DFT results

formula & symmetry & system & functional & remark & result & experimental value \\
\hline
ordered Cd$_{0.5}$Zn$_{0.5}$Se & P$\bar{4}$m2 & - & Stillinger-Weber (force field) & - & mean atomic volume 25.1 A^3/atom & - \\
RuCoNi & P3m1 & - & MACE-MPA-0 (machine-learned potential) & - & Voigt–Reuss–Hill shear modulus 124.5 GPa; VRH Young's modulus 315.9 GPa; elastic stiffness coefficient c$_{11}$ 435.1 GPa; elastic stiffness coefficient c$_{12}$ 163.2 GPa; elastic stiffness coefficient c$_{13}$ 117.4 GPa; elastic stiffness coefficient c$_{33}$ 394.6 GPa & - \\
Ag$_{2}$Cu$_{4}$SnAu & P3m1 & 2:2 superlattice & DFT (PBEsol) & - & calculated electronic band gap 0.00 eV & - \\
ordered MgS$_{0.5}$Se$_{0.25}$Te$_{0.25}$ & Pm & - & PET-MAD-S 1.6 (machine-learned potential) & - & mean atomic volume 26.1 A^3/atom & - \\
MoTe2 & - & sheet, two layers, turned 180°, Te over Te & PBE+D3(BJ) & - & interlayer binding energy E$_{b}$ of the two sheets 0.357 J m-2 & - \\
ordered Hf$_{0.5}$Ti$_{0.5}$SeTe & P3m1 & - & DFT-LDA & doubtful & D(E) averaged from about 0.4 eV below to about 0.4 eV above E$_{F}$ 0.336 states/eV per atom & - \\
CdInAlS$_{4}$ & - & two-dimensional structure & PBE+D3(BJ) & - & unit-cell parameter a 3.834 angstrom; average distance from each atom to its closest neighbor 2.376 angstrom; thickness d from the bottommost to the topmost atom 9.505 angstrom & - \\
Pd$_{2}$Cu$_{2}$InSnBi$_{2}$ & P3m1 & 1:1 superlattice & AM05 & - & D(E) averaged from about 0.4 eV below to about 0.4 eV above E$_{F}$ 0.380 states/eV per atom & - \\
ScGaAlBP$_{4}$ & P1 & 2:2 superlattice & r2SCAN meta-GGA & - & m$_{e}$* 0.41 mₑ & - \\
B$_{2}$CTe & - & two-dimensional structure & r2SCAN meta-GGA & doubtful: it includes the strain energy of another functional's geometry & enthalpy of formation 0.78 eV per atom & - \\
BaTaO$_{3}$ & Pm$\bar{3}$m & - & DFT (PBEsol) & - & mean atomic volume 13.5 A^3/atom & - \\
rutile SnO2 & P42/mnm & - & PET-OMat-S (machine-learned potential) & - & mean atomic volume 12.6 A^3/atom & volume = 11.92 Å³/atom (diffraction) \\
ordered Hf$_{0.25}$Ti$_{0.25}$Zr$_{0.5}$N & P2/m & 2:2 superlattice & optB86b-vdW & - & D(E) averaged from about 0.4 eV below to about 0.4 eV above E$_{F}$ 0.365 states/eV per atom & - \\
Zn4TeSeS2 & Cm & 1 + 1 superlattice & BLYP & doubtful: it includes the strain energy of another functional's geometry & enthalpy of formation -0.68 eV per atom & - \\
NiB & Cmcm & - & MACE-MPA-0 (machine-learned potential) & - & enthalpy of formation -0.25 eV per atom & formation enthalpy = -46.4 kJ/mol (orthorhombic, 298 K) \\
PtAu & P4/mmm & 1 + 1 superlattice & WC & - & mean atomic volume 16.3 A^3/atom & - \\